According to r²SCAN+rVV10, ordered Cd<sub>0.5</sub>Zn<sub>0.5</sub>Te (R3m) has a F<sub>vib</sub>(50 K) of 19 meV/atom, a F<sub>vib</sub>(100 K) of 11 meV/atom, a F<sub>vib</sub>(200 K) of -18 meV/atom, a F<sub>vib</sub>(298 K) of -59 meV/atom, a F<sub>vib</sub>(600 K) of -229 meV/atom and a F<sub>vib</sub>(1000 K) of -514 meV/atom.
At the r2SCAN level, MgCu<sub>2</sub>SiS<sub>4</sub> (I-42m) shows a V/N of 18.6 Å³/atom. When MgCu2SiS4 (Pmn21) is measured, the volume is 18.83 Å³/atom (293 K, diffraction).